Computed values

Within HSE, A15 Mo3Pt is found to have a mean atomic volume of 15.2 Å³ per atom. In the lab, it shows a volume of 15.50 Å³/atom (diffraction).